DFT results

## TiOF (space group P41212, #92), at the lattice parameters of VOF
r²SCAN results
largest spin moment on one atom: 0.723 μB

## Li4NiPtSe4 (space group Cm, #8)
PBEsol results
density: 5.631 g/cm³
mean distance to the nearest neighbour: 2.495 Å
lattice constant a: 9.233 Å
lattice constant b: 3.569 Å
lattice constant c: 10.69 Å
β of the conventional cell: 90.25 °

## M-carbon (C)
r²SCAN results
shortest distance from C to another atom: 1.498 Å

## RuPtP (space group F-43m, #216), under biaxial strain of +0.5% in the (110) plane
PBEsol results
volume: 14.3 Å³/atom

## Mo6Co7 (space group R-3m), at 1.5 GPa
PBEsol results
volume: 12.2 Å³/atom
lab value: Mo6Co7 (R-3m) at ambient pressure: volume = 12.90 Å³/atom (diffraction)

## Cs2ScI5 (space group P4/mmm, #123), ε_[001] = +1.5%, uniaxial
MS-PBEl results
electron effective mass: 3.26 m_e

## ordered Mg0.4Zn0.6Se0.8Te0.2 (space group Imm2, #44)
HSE06 results
calculated band gap: 2.23 eV

## CI4 (space group I-42m, #121), ε_[110] = +0.8%, uniaxial
HSE06+D3 results
calculated band gap: 2.15 eV

## Ag2YGaGeO6 (space group C2, #5), under 3 GPa
HSE06 results
calculated band gap: 2.78 eV

## CrNi3Te4 (space group R3m), spins parallel
PBEsol results
lattice constant a: 7.896 Å
lattice constant c: 9.675 Å
density: 7.042 g/cm³
mean distance to the nearest neighbour: 2.462 Å

## CrZn3 (space group I4/mmm, #139), (110)-layered antiferromagnetic order
HSE06 results
magnetic moment: 0.00 μB/atom

## ordered Sn0.25Ge0.75Te (space group Pmmm, #47), under 0.5 GPa
LDA results
calculated band gap: 0.00 eV

## C6H6N2O2Te (space group P-1, #2), under 1 GPa
r²SCAN+D3(BJ) results
hole mass (harmonic mean over directions): 1.872 m_e

## Cu3AsS4 (space group Fmm2, #42)
LDA results
volume: 17.7 Å³/atom
lab value: Cu3AsS4 (Pmn21): volume = 18.27 Å³/atom (diffraction)

## CoSb2-type IrN2, under biaxial strain of -1.5% in the (100) plane
HSE06 results
calculated smallest direct gap: 1.812 eV
mean in-plane stress, positive in tension: -16.27 GPa

## Fe2Co2Pd3 (space group R3m, #160), under biaxial strain of +1.6% in the (0001) plane
PBEsol+DMFT results
largest lasting moment of a d shell in the paramagnet: 2.626 μB
largest instantaneous moment of a d shell: 2.839 μB

## HfFeNiSi2 (space group I-4m2, #119)
HSE06 results
formation energy: -0.49 eV/atom

## In3SiSn4 (space group Cmmm, #65)
r²SCAN-L results
remark: doubtful: it includes the strain energy of another functional's geometry
formation energy: 0.22 eV/atom

## VWCN (space group P3m1, #156)
LAK results
density of states within about 0.2 eV of the Fermi level: 0.537 states/eV per atom

## Y2MnPd4As3 (space group P-4m2)
SevenNet-l3i5 (machine-learned potential) results
formation energy: -0.81 eV/atom

## tetragonal CHN (space group I4mm, #107)
rVV10 results
remark: without LO-TO splitting
highest zone-center phonon: 3110 cm-1

## Co5Ni3 (space group Cmmm, #65), +2.25% uniaxial deformation along [100], cell otherwise fixed
MEAM (force field) results
energy relative to the unstrained cell: 5.058 meV/atom
uniaxial stress, positive in tension: 6.403 GPa

## CaAgZnSi2 (space group C2, #5)
r²SCAN+SOC results
density of states within about 0.4 eV of the Fermi level: 0.197 states/eV per atom
energy relative to the I-4m2 order: -2.115 meV/atom

## Ir2Co2PdAl5 (space group C2/m, #12)
MS1 results
remark: doubtful: it includes the strain energy of another functional's geometry
formation energy: -0.89 eV/atom

## BeCd4S5 (space group I-4), +0.75% biaxial strain in the (001) plane
HSE06 results
strain normal to the (001) plane: -0.957 %

## CdAsP (space group C2), at 1.5 GPa
SCAN+rVV10 results
density of states within about 0.2 eV of the Fermi level: 0.285 states/eV per atom

## CdSn5Te6 (space group C2/m), +1% biaxial strain in the (001) plane
MACE-MPA-0 (machine-learned potential) results
energy relative to the unstrained cell: 1.051 meV/atom
mean in-plane stress, positive in tension: 0.521 GPa

## Y4N2STe2 (space group C2/m, #12), ε_[001] = -0.8%, uniaxial
r²SCAN results
volume: 24.2 Å³/atom

## CB4Cl6O (space group R3m, #160), under 1.5 GPa
HSE06+D3 results
calculated band gap: 5.32 eV

## Al3Cu4 (space group I4/mmm, #139)
r²SCAN results
volume: 12.8 Å³/atom

## Pb3SnS4 (space group Cmmm, #65), under 6 GPa
PBE0 results
remark: doubtful: the run may have ended in a false, metastable or unconverged electronic or spin state
calculated smallest direct gap: 0.787 eV

## Sc2SbS (space group Pmmn, #59)
r²SCAN+D3(BJ)-ATM results
formation energy: -1.61 eV/atom